Formula	Symmetry	System	Method	Remark	Cell volume per atom [A^3/atom]	expt.
MoPbF₆	#148	-	GGA-PBEsol	-	19	-
Sn₂Pt₃NiLa₄	#8	+1% isotropic strain within the (010) plane	SevenNet-l3i5 (machine-learned potential)	doubtful: it relaxed to a cell whose proportions differ from the given one's by over 8%	25	-
AuCuGaAl	F-43m	-	HSE	-	15	-
Mn₃CrMo₂	#166	-	HSE12s	-	12	-
Bi₃SbSeTe₅	#160	+3% isotropic strain within the (0001) plane	rev-vdW-DF2	-	34	-
C₁₄H₄Br₆N₄	#2	-	HSE06+D3(BJ)	-	15	-
Mo₂Lu₂C₃	#12	+1.5% isotropic strain within the (001) plane	r²SCAN	-	14	-
PbPd6Bi	P4/mmm	-	GGA-PBEsol	-	17	-
SnPb₄Se₅	#166	-	MACE-MPA-0 (machine-learned potential)	-	30	-
ordered ZrIrSi₀.₇₅Ge₀.₂₅	#6	uniaxially strained by -1.5% along [100]	MACE-MPA-0 (machine-learned potential)	-	16	-
C₆H₁₁NO₂	#2	uniaxially strained by +0.5% along [010]	PET-MAD-S 1.6+D3(BJ) (machine-learned potential)	-	8	unstrained C6H11NO2 (P-1): volume = 8.07 Å³/atom (293 K, diffraction)
Ga₆InSb₃As₄	#160	-	r²SCAN	-	26	-
Ca₄Zn₂As₂BiSb	#8	-	GGA-PBEsol	-	26	-
Ta₂O₅	#55	uniaxially strained by +2% along [100]	PET-OMAD-S+D3(BJ) (machine-learned potential)	doubtful: it relaxed to a cell whose proportions differ from the given one's by over 8%	16	unstrained Ta2O5 (Pmmm): volume = 12.73 Å³/atom (diffraction)
ReKBr₆	#148	-3% isotropic strain within the (0001) plane	r²SCAN	-	32	-
NiPt₂Si₃	#160	-3% isotropic strain within the (112̄0) plane	PET-MAD-S 1.6 (machine-learned potential)	-	15	-
CoPtNi2Si4	Pm	+1% uniaxial strain along [100]	PET-OMat-S (machine-learned potential)	-	13	-
SnMo₄V	#65	-	r²SCAN	-	16	-
Rh₄AlHf₅	#123	pressure: 1.5 GPa	GGA-PBEsol	-	17	-
C₄H₁₀NO₅Re	#29	pressure: 1.5 GPa	rVV10	-	9	C4H10NO5Re (Pca21) at ambient pressure: volume = 9.40 Å³/atom (100 K, diffraction)
CoMnCsCl₆	#149	-	HSE	-	30	-
AgPd₂Cr	#123	pressure: 16 GPa	GGA-PBEsol	-	14	-
PdMn	#123	+2% isotropic strain within the (001) plane	LDA	not the ground state	14	unstrained PdMn (P4/mmm): volume = 14.84 Å³/atom (diffraction)
NiPtW₆	#123	-	MACE-MPA-0 (machine-learned potential)	-	15	-